Calculations on Ca2ZrSnN4 (calcium zirconium tin nitride) (space group No. 10) with r2SCAN yield a static dielectric constant of 58.5.
With PBEsol+U, we obtain for MgNb3O8 (magnesium niobium oxide) (space group No. 8) a static dielectric constant of 28.9.
With r²SCAN and r²SCAN+rVV10, we obtain for Y2In2SeS3 (space group No. 156) a static dielectric constant of 33.6.
Calculations on CaZn2P2 (calcium zinc phosphide) (space group No. 164) with r2SCAN yield a static dielectric constant of 17.5.
Calculations on yttrium chromate(VI) (space group No. 70) with r2SCAN yield a static dielectric constant of 9.7.
With r2SCAN, we obtain for holmium oxide chloride (space group No. 129) a static dielectric constant of 15.7.
With r²SCAN and r²SCAN+rVV10, we obtain for SrHI (space group P4/nmm) a static dielectric constant of 8.1.
With r²SCAN and r²SCAN+rVV10, we obtain for C5H9ErN2O8 (space group No. 20) a static dielectric constant of 6.0.
When ZnTe (zincblende, F-43m) is measured, the static permittivity is 10.1 (single crystal). Calculations on ZnTe (space group P6422) with r²SCAN and r²SCAN+rVV10 yield a static dielectric constant of 16.2.
When NiAl2O4 (alloy, Fd-3m) is measured, the static permittivity is 8.04 (microwave measurement). Calculations on inverse spinel nickel(II) aluminate (space group No. 91) with r²SCAN+U and HSE06 yield a static dielectric constant of 8.2.
With r²SCAN+U and HSE06, we obtain for rhombohedral cobalt zirconium hexafluoride a static dielectric constant of 6.1.
Experimentally, YAlO3 (Pnma) has a static permittivity of 16 (298 K). Calculations on yttrium monoaluminate (space group No. 74) with r2SCAN yield a static dielectric constant of 22.3.
Calculations on BaMnF5 (space group P212121) with r²SCAN+U and HSE06 yield a static dielectric constant of 8.8.
Calculations on CdCl2-type cobaltous chloride (space group No. 166) with r²SCAN+U+rVV10 and HSE06 yield a static dielectric constant of 5.5.
With r2SCAN, we obtain for otavite (CdCO3) (space group R-3c) a static dielectric constant of 9.8.
With r2SCAN, we obtain for CaInF3 (calcium indium fluoride) (space group No. 160) a static dielectric constant of 10.7.